Calculated properties

PBEsol predicts that AgInSn (R-3m) (remark: without LO-TO splitting) has a highest Γ-point phonon frequency of 145 cm^-1.

LDA predicts that Sn5S2Te3 (Cm) (remark: without LO-TO splitting) has a highest Γ-point phonon frequency of 215 cm^-1.

HSE06 predicts that rock-salt indium nitride (remark: without LO-TO splitting) has a highest Γ-point phonon frequency of 280 cm^-1. Experimentally, InN (F-43m) has a highest zone-centre phonon of 457 cm⁻¹ (film, Raman scattering).

PBEsol predicts that Ca6S5Se (C2/m) (-2% uniaxial strain along [100]) (remark: without LO-TO splitting) has a highest Γ-point phonon frequency of 278 cm^-1.

PET-OMAD-S (machine-learned potential) gives VRhSn (F$\bar{4}$3m) (remark: without LO-TO splitting) a highest Γ-point phonon frequency of 237 cm^-1.

PBEsol gives LiTlZrF6 (P312) (remark: without LO-TO splitting) a highest Γ-point phonon frequency of 566 cm^-1.

LDA gives RbCd$_{4}$P$_{2}$As (P4/mmm) (remark: without LO-TO splitting) a highest Γ-point phonon frequency of 262 cm^-1.

HSE06 predicts that Cu$_{3}$BiS$_{4}$ (P$\bar{4}$3m) (remark: without LO-TO splitting) has a highest Γ-point phonon frequency of 285 cm^-1.